First-principles data

Crystal & Space group & System & lab value & Theory & Remark & Calculated band gap [eV] \\
\hline
AuSr$_2$Sb & Fm-3m & - & - & hybrid DFT (HSE06) & - & 0.87 \\
CrCu5 & Cm & - & - & PBEsol+DMFT & - & 0.00 \\
γ′-trinickel aluminide & - & - & band gap 0 eV (Cu3Au type, a metal, no gap) & DFT (PBEsol) & - & 0.00 \\
OsNaCsO$_4$ & I-4 & +2% uniaxial strain along [001], other dimensions held & - & GLLB-SC & - & 2.18 \\
Sc2O3 & C2/m & - & Sc2O3 (Ia-3): band gap 6.0 eV (approximate) & DFT (r2SCAN) & - & 4.33 \\
Ge3Si4C3 & Cm & at 4 GPa & - & hybrid DFT (HSE06) & - & 0.00 \\
AgBC$_4$N$_4$ (silver tetracyanoborate) & P-43m & - & - & hybrid DFT (HSE06) & - & 6.08 \\
PbSnO3 & Fd-3m & at 2 GPa & PbSnO3 (Fd-3m) at ambient pressure: band gap 2.8 eV (powder, UV-vis diffuse reflectance) & HISS & - & 0.00 \\
AlCoSc$_2$Ge & C2/m & - & - & hybrid DFT (HSE06) & - & 0.00 \\
Pd$_3$FeB$_4$ & Pmm2 & - & - & DFT-LDA & - & 0.00 \\
ZrAl$_2$MgO$_6$ & P-3m1 & - & - & hybrid DFT (HSE06) & - & 3.20 \\
C$_4$H$_8$N$_3$O$_4$P & P1 & at 1.5 GPa & - & rVV10 & - & 3.25 \\
Ir$_3$Cr & P6$_3$/mmc & +2.25% uniaxial strain along [0001], other dimensions held & - & PBEsol+DMFT & - & 0.00 \\
NiAs-type barium oxide & - & -1.6% biaxial strain in the (11-20) plane & unstrained BaO (rocksalt, Fm-3m): band gap 4.0 eV & WC & - & 2.32 \\
Sc2TaMn2 & Cmmm & - & - & hybrid DFT (HSE06) & doubtful: it relaxed to a cell whose proportions differ from the given one's by over 8% & 0.00 \\
LaCsS$_2$ & R-3m & +1.6% biaxial strain in the (11-20) plane, other dimensions held & - & DFT (PBEsol) & - & 2.35 \\